DFT (PBEsol) predicts that intermetallic Co₃Pd (space group Pmmn, No. 59) (lattice parameters set to Co₃Ni values) has an average distance from each atom to its closest neighbor of 2.387 angstrom and a mean bond length between the Pd site and its 12 nearest neighbours of 2.459 angstrom.
HSE06 hybrid DFT gives B7N3Sb2As2 (space group P1) an optical absorption threshold at 10 per micron of 3.253 eV, an optical reflectance for 589 nm light of 27.76 %, a refractive index at 589 nm of 3.227, an absorption index k at 589 nm of 0.001, a refractive index at 193 nm of 3.268 and an absorption index k at 193 nm of 2.292.
DFT-LDA gives Rb₆OSe₂ (space group P3̄m1, No. 164) (remark: doubtful: it includes the strain energy of another functional's geometry) a formation enthalpy of -1.11 eV per atom.
HISS gives Mo2TiVO8 (space group Cmmm) (remark: not the ground state) an atomic volume of 10.4 Å³ per atom.
Experiment gives Fe (Im-3m) a band gap of 0 eV (a metal, no gap). PBEsol+DMFT gives A15 elemental iron (space group Pm3̄n, No. 223) a theoretical electronic band gap of 0.00 eV.
DFT (PBEsol) gives Ba4NiNbO8 (space group Cmmm) a largest on-site spin moment of 0.798 Bohr magnetons.
When HgO (yellow, Pnma) is measured, the refractive index is 2.37. SCAN gives mercury oxide (space group P6₃mc, No. 186) an optical reflectance for 589 nm light of 22.42 %, a refractive index at 589 nm of 2.335, an absorption index k at 589 nm of 0.958, a refractive index at 193 nm of 1.859 and an absorption index k at 193 nm of 0.571.
rVV10 gives C₂₂H₈S₆ (space group P1̄, No. 2) (under an applied pressure of 1 GPa) a reciprocal of the direction-averaged inverse hole effective mass of 2.449 m_e.
When unstrained CdO (Fm-3m) is measured, the optical gap is 2.2 eV. AM05 predicts that rock-salt cadmium(II) oxide (lattice parameters set to CaO values) has a theoretical electronic band gap of 0.00 eV.
LDA+U gives the manganese bismuth oxide MnBiO₄ (space group I4₁/amd, No. 141) (AFM ↑↓↑↓) a total magnetic moment per atom of 0.00 μ_B/atom.
r2SCAN meta-GGA predicts that Mg₃S₂Te (space group P6₃mc, No. 186) has a density ρ of 2.827 g/cc, an average distance from each atom to its closest neighbor of 2.498 angstrom, a lattice constant a of 4.200 angstrom, a cell length c of 20.35 angstrom and a mean bond length between the Mg site and its 4 nearest neighbours of 2.571 angstrom.
DFT (PBEsol) gives Al₅N₃PAs (space group Imm2, No. 44) (+0.5% equibiaxial strain in (010)) a DOS within ~0.2 eV of EF of 0.051 states/eV per atom.
r2SCAN meta-GGA predicts that CsRbK₂Sr₄Bi₄ (space group I4mm, No. 107) (-1.6% equibiaxial strain in (001)) has an atomic volume of 47.0 Å³ per atom.
r2SCAN meta-GGA gives Ga2Se2Te (space group I41md) (+1.5% biaxial strain in the (001) plane, other dimensions held) a strain-induced change in total energy of 2.482 meV atom⁻¹ and an avg. in-plane stress (+ = tension) of 1.005 GPa.
r2SCAN meta-GGA gives Fe5Pt4Ni (space group P4/mmm) (+0.75% uniaxial strain along [001]) a total magnetic moment per atom of 1.77 μ_B/atom.
HSE06 hybrid DFT predicts that intermetallic IrMn₃Ag₂ (space group Pm, No. 6) (-2% equibiaxial strain in (001)) has a DOS within ~0.2 eV of EF of 0.387 states/eV per atom, a spin polarization around the Fermi energy of -16.31 % and a largest on-site spin moment of 4.513 Bohr magnetons.